First-principles data

WC run on palladium finished: polarization-averaged intraband plasma energy = 7.080 eV, (ρλ)_avg over directions = 4.286 10⁻¹⁶ Ω m²; vs expt.: plasma energy = 5.46 eV (Drude fit by eye to infrared optical constants)
SCAN run on platinum finished: polarization-averaged intraband plasma energy = 9.326 eV, (ρλ)_avg over directions = 3.453 10⁻¹⁶ Ω m²; vs expt.: plasma energy = 6.6 eV (300 K, infrared Drude fit)